DFT results

compound & space group & case & experimental value & method & remark & result \\
\hline
cubic Ba1 K1 Sb1 (1 1 0) surface & F-43m & 14.4 Å thick film & - & LAK & - & IP 3.16 eV \\
La2Pt3NiIn2 & P3m1 & (11-20) surface, 11.4 Å film & - & r2SCAN+rVV10 & - & work function 3.50 eV \\
tetragonal Au1 Ga1 Sr4 (1 0 1) surface & P4/mmm & 11.1 Å thick film & - & PBEsol & - & work function 2.62 eV \\
rhombohedral ordered Sr0.375Ca0.625 & R-3m & neutral V_Ca (site 1 of 3), 32-atom simulation cell, Ca-rich chemical potentials & - & r2SCAN+D3(BJ) & - & energy of formation 1.43 eV \\
Ca2Bi3 & C2/m & (110) surface, 12.0 Å film & - & LDA & doubtful: it includes the strain energy of another functional's geometry & surface energy σ 0.53 J m-2 \\
Pb2SSe & I41/amd & (110) surface, 10.6 Å film & - & r2SCAN & - & surface energy σ 0.49 J m-2 \\
V6PtGa & Pm-3 & neutral Ga vacancy, 32-atom cell, from the pure elements & - & r2SCAN & - & energy of formation 4.09 eV \\
tetragonal Co2 Fe1 Ni4 Pd1 & P-4m2 & Ge_Ni (next to 4 Co, 4 Ni and 4 Pd), 1 of 16 replaced & - & PBEsol & - & electronic DOS in a window of about ±0.4 eV centered on the Fermi energy 1.092 states/eV per atom; DOS spin polarization near E_F -53.85 %; total spin magnetic moment of the cell 33.17 μB; largest local magnetic moment (spin contribution) 2.663 μB \\
monoclinic In1 Sb1 Se1 & Pm & - & - & r2SCAN+D3(BJ) & - & electron band mass 0.36 m_0 \\
monoclinic Al1 Ta6 W5 & C2/m & Re_W (site 3 of 3), 1 of 10 replaced & - & LDA & doubtful: it includes the strain energy of another functional's geometry & ΔE_sub -0.68 eV \\
Co3Zn2Ge2 & R-3m & (0001) surface, 19.3 Å film & - & rVV10 & - & work function 4.44 eV \\
Hf2Zr2PtCu & Pm & - & - & GAM & - & electronic DOS in a window of about ±0.4 eV centered on the Fermi energy 0.729 states/eV per atom \\
CuIn3 & P21/m & (010) surface, 15.8 Å film & - & HSE06 & - & work function 4.10 eV \\
W2Mo3S4Se6 & Cm & sheet, 2 layers & - & r2SCAN+D3(BJ) & - & cleaving energy 0.47 J m-2 \\
monoclinic Al3 As5 Ga3 P1 & Pm & neutral V_As (site 5 of 5), relative to the pure elements, supercell of 24 atoms & - & PET-OMAD-S (machine-learned potential) & - & energy of formation 3.09 eV \\
monoclinic Fe2 Pd5 Pt2 & C2/m & - & - & PBEsol & - & formation enthalpy -0.10 eV atom⁻¹ \\
TiNb2Co8Al & Fmm2 & - & - & PBEsol & - & atomic volume 11.7 A^3/atom \\
orthorhombic Ag1 Cu1 In4 & Cccm & neutral In_Ag, relative to the pure elements, supercell of 36 atoms & - & r2SCAN+SOC & doubtful & energy of formation 0.59 eV \\
C3 Nb4 V2 & - & (10-10)-oriented film, approximately 9 Å in thickness, {11-20}-oriented in the parent hexagonal frame, tantalum in place of the outermost niobium & - & HISS & - & calculated E_gap 0.00 eV \\
trigonal Hf3 S1 Se1 Te4 & P3m1 & neutral V_Hf (next to 3 S), relative to the pure elements, supercell of 36 atoms & - & PET-OMat-S (machine-learned potential) & doubtful: it includes the strain energy of another functional's geometry & energy of formation 4.21 eV \\
cubic B12 Zr1 (0 0 1) surface & Fm-3m & 7.4 Å thick film & - & r2SCAN & - & surface energy σ 4.03 J m-2 \\
orthorhombic S3 Sn1 Sr1 & Cmcm & - & - & GW (G₀W₀@r2SCAN) & - & calculated widest DOS gap near the Fermi level E_F 1.310 eV; calculated electronic gap between occupied and empty levels 1.310 eV \\
InTe & R-3m & sheet, 1 layer & InTe (P63/mmc): band gap = 2.1 eV (film, 1 layer, scanning tunnelling spectroscopy) & HSE06+D3 & - & calculated E_gap 2.08 eV \\
tetragonal Mg1 Rb1 Sb1 (1 0 0) surface & P4/nmm & 17.0 Å thick film & - & PBEsol & - & electron affinity χ 2.59 eV \\